DFT results

tetragonal CGe₃ (#115) | r²SCAN | D(E) averaged from about 0.4 eV below to about 0.4 eV above EF 0.080 states/eV per atom | G_VRH 77.55 GPa | isotropic Young's modulus in the Voigt–Reuss–Hill (VRH) scheme 186.7 GPa | mixing energy relative to Ge and C in the Fd3̄m structure 526.4 meV per atom | isotropic Poisson ratio (VRH) 0.204 | speed of sound (longitudinal, polycrystalline) 6.078 km s⁻¹
(010)-oriented orthorhombic magnesium cadmium oxide Mg₂CdO₃ surface (#71), 9.0 Å thick | GGA-PBE | ionisation energy 5.02 eV
manganese bismuth telluride MnBi₂Te₄, Sn substituting for Bi in a sheet, x_Sn = 12.5% | GGA-PBEsol | computed E_LUMO − E_HOMO 0.000 eV | computed widest band gap in the vicinity of the Fermi level 0.311 eV
(010)-oriented monoclinic ordered Sb₂S₁.₅Te₁.₅ surface (#12), 4.1 Å thick | r²SCAN | conduction band minimum below the vacuum level 3.52 eV
orthorhombic CSi₂ (#44) | PET-OMat-S (machine-learned potential) | mean atomic volume 13.1 Å³/atom
titanium iridium oxide TiIrO₄, (100)-oriented slab, ~10 Å slab cut parallel to the {110} planes of the tetragonal parent structure | DFT-LDA | WF 6.16 eV
(100)-oriented tetragonal Al₂NP surface (#115), 16.0 Å thick | GGA-PBEsol (remark: doubtful: it includes the strain energy of another functional's geometry) | surface formation energy 0.94 J/m^2
(001)-oriented orthorhombic ordered Si₀.₅Ge₀.₅ surface (#62), H-terminated 10.3 Å slab | rev-vdW-DF2 (remark: doubtful: it includes the strain energy of another functional's geometry) | E_surf with the bulk solid and H₂ molecules as reference states 0.348 J/m^2
(101̄0)-oriented hexagonal hafnium nitride HfN surface (#194), 5.4 Å thick | GGA-PBE (remark: doubtful: it includes the strain energy of another functional's geometry) | surface formation energy 1.97 J/m^2
PbSeO3 (P21/m), (001) surface, 19.2 Å film | GGA-PBEsol (remark: doubtful: it includes the strain energy of another functional's geometry) | surface formation energy 0.21 J/m^2
ordered AlP₀.₂₅As₀.₅Sb₀.₂₅, (112̄0)-oriented slab, approximately 8 Å thick, indexed in the ordered unit cell, with N on the outermost Sb sites | PBE0@PBE | computed band gap 2.57 eV
Cd4Se3S (P-43m) | GGA-PBE | mean atomic volume 28.8 Å³/atom
(112̄0)-oriented rhombohedral ordered PbSe₀.₅Te₀.₅ surface (#166), 4.4 Å thick | BLYP | conduction band minimum below the vacuum level 3.13 eV
rhombohedral ordered Sc₀.₈Al₀.₂N (#166), C substituting for N (site 3 of 3), 1-in-20 replacement | GGA-PBEsol | lattice constant a 3.112 Å | unit-cell edge length c 38.06 Å | average bond length at the dopant site (6 nearest neighbors) 2.240 Å | volumetric strain based on volume per atom 0.563 %
brucite-type CdH₂O₂, Ga substituting for Cd, 1-in-9 replacement | PBE+D3(BJ) | lattice constant a 3.528 Å | unit-cell edge length c 4.633 Å | average bond length at the dopant site (6 nearest neighbors) 2.036 Å | volumetric strain based on volume per atom -0.305 %
rhombohedral lanthanum scandium bismuth oxide LaSc₂BiO₆ (#146), Zr substituting for Sc (site 2 of 2), x_Zr = 25% | GGA-PBEsol | net magnetic moment of the simulation cell (spin only) 0.967 μ_B | maximum site-projected spin moment 0.339 μ_B
Sn5Si4Ge (R3m) | GGA-PBEsol | formation energy referenced to the R3m phases of SnGe and SnSi 8.587 meV per atom
ordered Hf₀.₅Ti₀.₅S₃, two-dimensional (2D) nanosheet | GGA-PBE | largest normal-mode wavenumber at the simulation cell's Brillouin-zone center 550.1 cm⁻¹ | enthalpy of mixing from the two-dimensional end members HfS₃ and TiS₃ of the same structure type 10.61 meV per atom
tetragonal AuS₂Sb (#99), two-dimensional (2D) nanosheet, number of layers: 3 | PBE+D3(BJ) | cleavage energy 0.67 J/m^2
orthorhombic ordered TaW₀.₅Mo₀.₅Si₄ (#35) | DFT-LDA (remark: doubtful: it includes the strain energy of another functional's geometry) | E_form -0.48 eV atom⁻¹
(100)-oriented tetragonal tantalum boride Ta₃B₂ surface (#127), 12.4 Å thick | GGA-PBE | D(E) averaged from about 0.2 eV below to about 0.2 eV above EF 0.493 states/eV per atom
GaAl6P7 (Cm), neutral P vacancy (site 3 of 7), 42-atom cell | HSE | computed widest band gap in the vicinity of the Fermi level 0.818 eV | computed E_LUMO − E_HOMO 0.000 eV
L12 Au₃Pd, neutral antisite Au on the Pd sublattice, 32-site supercell, μ_Au at the Au-rich limit | GGA-PBE | defect formation energy -0.16 eV
BaMgSi (P4/nmm), (100) surface, 9.2 Å film | r²SCAN (remark: doubtful: the gap is so narrow that the bands may be crossed or inverted) | computed smallest direct gap 0.124 eV
monoclinic ordered Hf₀.₇₅Zr₀.₂₅O₂ (#4) | SevenNet-l3i5 (machine-learned potential) | compression modulus 214 GPa
monoclinic Bi₂S₆SbY (#8), Br substituting for S (site 4 of 6), x_Br = 8.33% | PBE+D3(BJ) | lattice constant a 18.34 Å | lattice constant b 4.030 Å | unit-cell edge length c 6.983 Å | average bond length at the dopant site (6 nearest neighbors) 3.083 Å | volumetric strain based on volume per atom 2.843 %
CaGa4O7 (C2/c), neutral O vacancy (site 3 of 4), 24-atom cell, from the pure elements | r²SCAN | defect formation energy 4.56 eV
zirconium tungsten carbide ZrWC₂, (112̄0)-oriented slab, ~9 Å thick, indexed on the ordered crystal's axes | GGA-PBE | WF 3.82 eV
intermetallic AuAg₃, (111)-oriented slab, about 10 Å thick, with indium in place of the outermost silver | GGA-PBE | WF 3.92 eV
(110)-oriented tetragonal ordered Hf₀.₅Ti₀.₅N surface (#123), 4.3 Å thick | r²SCAN | WF 2.64 eV
(101̄0)-oriented hexagonal InN surface, 9.1 Å thick | DFT-LDA | conduction band minimum below the vacuum level 5.05 eV [experiment: InN (P63mc): electron affinity = 5.8 eV (approximate value)]
Ba2YTaO6 (Fm-3m), (110) surface, 8.9 Å film | PBE0@PBE | computed band gap 4.45 eV [experiment: bulk Ba2YTaO6 (Fm-3m): band gap = 4.6 eV (powder, diffuse reflectance)]